## orthorhombic ordered Ga0.75Al0.25As0.25Sb0.75 in Pmm2, orthorhombic
PET-OMat-S (machine-learned potential) results
lowest optical phonon at the zone centre (negative if imaginary): 51.64 cm⁻¹
mean lattice thermal conductivity at 300 K: 17.85 W/(m K)
mean lattice thermal conductivity at 300 K with a single isotope of each element: 18.09 W/(m K)

## rhombohedral InTe in R3m, rhombohedral, -1.5% (0001) biaxial strain
rev-vdW-DF2 results
lowest optical phonon at the zone centre (negative if imaginary): 32.20 cm⁻¹

## cubic Co2FeAl in Fm-3m, cubic, +0.75% uniaxial deformation along [111]
r2SCAN meta-GGA results
lowest optical phonon at the zone centre (negative if imaginary): 248.0 cm⁻¹

## orthorhombic LaAt3 in Cmcm, orthorhombic
rVV10 results
lowest optical phonon at the zone centre (negative if imaginary): 33.99 cm⁻¹

## tetragonal SrMgLaIn in P4mm, tetragonal
HSE06 hybrid DFT results
lowest optical phonon at the zone centre (negative if imaginary): 76.79 cm⁻¹

## orthorhombic LaYAl2 in Amm2, orthorhombic
SevenNet-l3i5 (machine-learned potential) results
lowest optical phonon at the zone centre (negative if imaginary): 74.62 cm⁻¹

## tetragonal ordered Ga0.5Al0.5N in P4/mmm, tetragonal, under an applied pressure of 12 GPa
r2SCAN meta-GGA results
lowest optical phonon at the zone centre (negative if imaginary): 251.6 cm⁻¹

## tetragonal ordered Mg0.25Hg0.25Zn0.5S in P-4m2, tetragonal
r2SCAN meta-GGA results
lowest optical phonon at the zone centre (negative if imaginary): 31.47 cm⁻¹

## chalcopyrite MgSiP2 in I-42d
DFT (PBEsol) results
lowest optical phonon at the zone centre (negative if imaginary): 114.5 cm⁻¹
mean lattice thermal conductivity at 300 K: 17.61 W/(m K)
lattice thermal conductivity across the c axis at 300 K: 18.10 W/(m K)
lattice thermal conductivity along the c axis at 300 K: 16.64 W/(m K)
mean lattice thermal conductivity at 300 K with a single isotope of each element: 17.96 W/(m K)

## tetragonal Nb2PdNiZn2In2 in P-4m2, tetragonal
DFT (PBEsol) results
lowest optical phonon at the zone centre (negative if imaginary): 64.20 cm⁻¹

## TeO2 in C2
r2SCAN meta-GGA results
lowest optical phonon at the zone centre (negative if imaginary): 103.7 cm⁻¹
mean electronic relative permittivity: 4.492
long-wavelength refractive index (mean over directions): 2.119
expt.: TeO2 (alpha, tetragonal paratellurite, P41212): electronic permittivity = 5.38 (single crystal, along c, 300 K, FT-IR reflectance); TeO2 (phase not stated): refractive index = 2.35 (visible)

## trigonal CaMn2P2 in P-3m1, trigonal, +1.5% strain along the [0001] axis, no transverse cell relaxation
HSE06 hybrid DFT results
remark: doubtful
lowest optical phonon at the zone centre (negative if imaginary): 122.7 cm⁻¹

## CaTi2O4-type MgAl2O4
DFT (PBEsol) results
lowest optical phonon at the zone centre (negative if imaginary): 112.1 cm⁻¹
mean lattice thermal conductivity at 300 K: 14.75 W/(m K)
mean lattice thermal conductivity at 300 K with a single isotope of each element: 14.91 W/(m K)
expt.: MgAl2O4 (Fd-3m): thermal conductivity = 15 W/(m K) (ceramic)

## trigonal TiSeTe in P3m1, trigonal, at the lattice parameters of MnSeTe
rVV10 results
lowest optical phonon at the zone centre (negative if imaginary): 113.0 cm⁻¹

## orthorhombic ordered GaP0.25As0.75 in Amm2, orthorhombic
DFT (PBEsol) results
lowest optical phonon at the zone centre (negative if imaginary): 59.29 cm⁻¹
mean lattice thermal conductivity at 300 K: 31.18 W/(m K)
mean lattice thermal conductivity at 300 K with a single isotope of each element: 31.71 W/(m K)

## cubic Be5Pt in F-43m, cubic
DFT (PBEsol) results
lowest optical phonon at the zone centre (negative if imaginary): 281.8 cm⁻¹
mean lattice thermal conductivity at 300 K: 18.78 W/(m K)
mean lattice thermal conductivity at 300 K with a single isotope of each element: 18.98 W/(m K)

## AlBAsSb in R3m
r2SCAN meta-GGA results
remark: metallic, and in good metals electrons carry most of the heat; the lattice part leaves out scattering by electrons, so may be too high
lowest optical phonon at the zone centre (negative if imaginary): 67.92 cm⁻¹
mean lattice thermal conductivity at 300 K: 13.15 W/(m K)
lattice thermal conductivity across the c axis at 300 K: 12.78 W/(m K)
lattice thermal conductivity along the c axis at 300 K: 13.91 W/(m K)
mean lattice thermal conductivity at 300 K with a single isotope of each element: 13.33 W/(m K)

## layered LiMoO2 in R-3m, rhombohedral, under an applied pressure of 6 GPa
HSE06 hybrid DFT results
lowest optical phonon at the zone centre (negative if imaginary): 287.4 cm⁻¹

## cubic ScHfRh2 in Fm-3m, cubic
rev-vdW-DF2 results
lowest optical phonon at the zone centre (negative if imaginary): 130.6 cm⁻¹

## monoclinic Y2CoAl3 in Cm, monoclinic
PET-OMat-S (machine-learned potential) results
lowest optical phonon at the zone centre (negative if imaginary): 81.47 cm⁻¹

## CaCuPtSi2 in I-4m2
r2SCAN meta-GGA results
lowest optical phonon at the zone centre (negative if imaginary): 95.90 cm⁻¹

## FrRb2Ag3Sb2 in R-3m
DFT (PBEsol) results
lowest optical phonon at the zone centre (negative if imaginary): 34.64 cm⁻¹

## tetragonal SrZrAu2 in P4/mmm, tetragonal
PET-OMat-S (machine-learned potential) results
lowest optical phonon at the zone centre (negative if imaginary): 56.11 cm⁻¹

## rhombohedral MgSc2HfO6 in R-3, rhombohedral
r2SCAN meta-GGA results
lowest optical phonon at the zone centre (negative if imaginary): 133.9 cm⁻¹